Computed values

| crystal | space group | system | theory | remark | result | observed |
|---|---|---|---|---|---|---|
| WMo₃S₈ | #44 | [001] axis strained uniaxially by -3% | r2SCAN+D3(BJ) | - | strain energy 11.94 meV per atom; axial stress under uniaxial loading (tensile positive) -7.181 GPa | - |
| Zn5SSe4 | R3m | - | PET-MAD-S 1.6+D3(BJ) (machine-learned potential) | - | volume 21.7 A^3/atom | - |
| CoNiRhAl | #119 | - | PBEsol | - | free-carrier plasma energy in the c direction 5.028 eV; ⟨ρλ⟩ (orientational average) 8.603 10⁻¹⁶ Ω m²; bulk resistivity × MFP, basal plane 8.272 10⁻¹⁶ Ω m²; c-axis resistivity scaling figure of merit (ρ_0λ) 9.352 10⁻¹⁶ Ω m² | - |
| TiBi₂AlO₆ | #146 | shear strain of +1.5% between the [112̄0] and [0001] directions | PBEsol | - | near-Fermi-level density of states (DOS, window half-width ≈ 0.2 eV) 0.333 states/eV per atom; strain energy 0.574 meV per atom; shearing stress (τ) 1.057 GPa | - |
| zinc sulfide | #186 | - | Stillinger-Weber (force field) | - | volume 19.8 A^3/atom | ZnS (4-layer polytype, P63mc): volume 19.81 Å³/atom (diffraction) |
| NaSi₂N₃ | #36 | [010] axis strained uniaxially by -1.6% | PBEsol | - | volume 10.5 A^3/atom | unstrained NaSi2N3 (Cmc21): volume 10.59 Å³/atom (293 K, diffraction) |
| Sn2GeC | P-4m2 | +2% biaxial strain in the (001) plane | PBE | doubtful | near-Fermi-level density of states (DOS, window half-width ≈ 0.2 eV) 0.158 states/eV per atom | - |
| TlGaSeTe | #69 | [100] axis strained uniaxially by +1.6% | PET-OMAD-S (machine-learned potential) | - | volume 27.8 A^3/atom | - |
| Te₈O | #5 | - | HSE06@PBE | - | computed electronic band gap 0.66 eV | - |
| IrGe | #62 | (001) plane strained biaxially by +0.5% | optB88-vdW | - | near-Fermi-level density of states (DOS, window half-width ≈ 0.2 eV) 0.582 states/eV per atom; strain energy 0.753 meV per atom; mean in-plane stress σ_∥ (positive = tensile) 1.377 GPa | - |
| W₃MoO₁₂ | #107 | (001) plane strained biaxially by +0.5% | PBEsol | - | ε_⊥ (normal to the (001) plane) -0.420 % | - |
| Ba2MnNiO6 | P4/mmm | - | MACE-MPA-0 (machine-learned potential) | - | bulk modulus B_0 98 GPa | - |
| RuIr | #187 | -3.6% equibiaxial strain in (0001), other strain components zero | PBE | - | frequency of the lowest Γ-point optical mode (negative values denote imaginary frequencies) 165.6 cm^-1 | - |
| D022 VNi3 | I4/mmm | at 6 GPa | PBEsol | - | a 3.453 Å; c 7.054 Å; calculated density 8.967 g cm⁻³; mean nearest-neighbour (NN) spacing 2.441 Å; shortest Ni–neighbor distance in the first coordination shell 2.441 Å; longest Ni bond length in the first coordination shell 2.468 Å | VNi3 (I4/mmm) at ambient pressure: a = 3.522, c = 7.184 Å (diffraction) |
| magnesium metasilicate | #12 | (001) plane strained biaxially by +4.5% | PBE | - | computed electronic band gap 4.05 eV | unstrained MgSiO3 (enstatite, Pbca): band gap 8.8 eV (300 K, normal-incidence specular reflectance) |
| SnGeO₂ | #129 | +1.6% equibiaxial strain in (001), other strain components zero | LDA | - | effective mass of electrons 0.25 m_e | - |
| PbTaAsO₆ | #149 | - | PBE | - | elastic Debye temperature θ_D 333.9 K | - |
| Fe4P | P-43m | - | PBE | - | computed electronic band gap 0.00 eV | - |
| rhombohedral molybdenum disulfide | - | (0001) plane strained biaxially by -1.5% | GFN1-xTB (tight binding) | doubtful: it relaxed to a cell whose proportions differ from the given one's by over 8% | strain energy 4.915 meV per atom; mean in-plane stress σ_∥ (positive = tensile) -3.008 GPa | - |
| rutile (titanium dioxide) | - | (001) plane strained biaxially by +1% | PBEsol | - | strain energy 2.322 meV per atom; mean in-plane stress σ_∥ (positive = tensile) 3.538 GPa | - |
| antimony sulfobromide | #62 | (010) plane strained biaxially by -2% | PBE+D3 | - | effective mass of electrons 0.36 m_e | - |
| cesium tin(IV) iodide double perovskite | - | uniaxial [111] strain of -2.25%, laterally clamped | TPSS | doubtful | directionally averaged hole effective mass (harmonic mean) 0.961 m_e | - |
| CdSn₂ZnO₄ | #44 | pressure: 1.5 GPa | LDA | doubtful | directionally averaged hole effective mass (harmonic mean) 0.465 m_e | - |
| La₂CdTe₄ | #122 | - | PBE | - | calculated density 6.556 g cm⁻³; mean nearest-neighbour (NN) spacing 3.061 Å; a 9.486 Å; c 10.14 Å; avg. NN distance at the Te site (4 neighbors) 3.232 Å | - |